formula, space group, case, method, remark, result, measured
ordered MoS0.5Se1.5, P3m1, -, PET-OMat-S+D3(BJ) (machine-learned potential), -, lowest zone-center optical phonon frequency (negative if imaginary) 26.12 cm⁻¹, -
NaSrSb, P6_3/mmc, -, rSCAN, -, volume per atom 32.0 Å3/atom, -
ZnCdSbN3, Cm, -, r²SCAN, doubtful: the gap is so narrow that the bands may be inverted, directionally averaged hole effective mass (harmonic mean) 0.183 mₑ, -
Sr2Pd2Al, Fdd2, -, GGA-PBEsol, -, volume per atom 24.0 Å3/atom, "volume = 24.52 Å³/atom (293 K, diffraction)"
Lu2CrAlO6, P4/mmm, -, HSE, not the ground state, volume per atom 10.3 Å3/atom, -
Sc3Al2Ga2N7, R3m, -, HLE16, -, computed min. direct gap 2.200 eV, -
Co7Al, Fm-3m, -, WC, doubtful: it includes the strain energy of another functional's geometry, E_f -0.05 eV atom⁻¹, -
FeRh2In3, P4/mmm, -, SCAN, not the ground state, density of states within about 0.2 eV of the Fermi energy 0.479 states/eV per atom; spin polarization near EF -24.16 %; largest local magnetic moment (spin contribution) 2.375 Bohr magnetons, -
chalcopyrite silver aluminum selenide, I-42d, +0.5% uniaxial strain along [001], GGA-PBEsol, -, strong-absorption onset (α = 10 μm⁻¹) 2.658 eV; 589 nm reflectivity 26.23 %; refractive index at 589 nm 3.082; extinction coefficient at 589 nm 0.220; refractive index at 193 nm 2.019; extinction coefficient at 193 nm 2.072, "unstrained AgAlSe2 (chalcopyrite, I-42d): refractive index = 2.47"
MnCo2Tl3, P4/mmm, -, PBEsol+DMFT, -, maximum long-time d-shell magnetic moment in the paramagnetic phase 3.460 Bohr magnetons; maximum short-time (τ = 0) d-shell moment 3.607 Bohr magnetons, -
Tl2RhCl2Br4, C2/m, -, r²SCAN, -, density of states within about 0.2 eV of the Fermi energy 0.798 states/eV per atom, -
Mg2Zn2SSe3, R3m, -, GGA-PBEsol, -, volume per atom 23.3 Å3/atom, -
MgHg5SeTe5, P3m1, -1.5% uniaxial strain along [1-100], LAK, -, volume per atom 35.9 Å3/atom, -
KMg4Bi3, P4/mmm, -, WC, -, directionally averaged hole effective mass (harmonic mean) 0.080 mₑ, -
CdPb4S4Se, R3m, "+2.25% uniaxial strain along [11-20], other dimensions held", HSE, -, computed min. direct gap 1.077 eV, -
CoNi3GeSi3, Pm, -, GGA-PBEsol, -, E_f -0.55 eV atom⁻¹, -